With revPBE+D3, we obtain for K2CuGa3Se6 in C2/c, No. 15 a V/N of 25.7 Å^3/atom. As measured, it has a volume of 26.18 Å³/atom (293 K, diffraction).